According to DFT (PBEsol), half-Heusler MnPtSn [F-43m] has a volume of 19.1 Å3/atom. As measured, MnPtSn (F-43m) has a volume of 20.48 Å³/atom (diffraction).
At the SCAN+rVV10 level, a neutral interstitial O atom in tetragonal TaNb$_2$Rh$_3$ [P4/mmm] (24-atom cell, from the pure elements) (remark: doubtful: it includes the strain energy of another functional's geometry) shows a defect formation energy of -2.89 eV.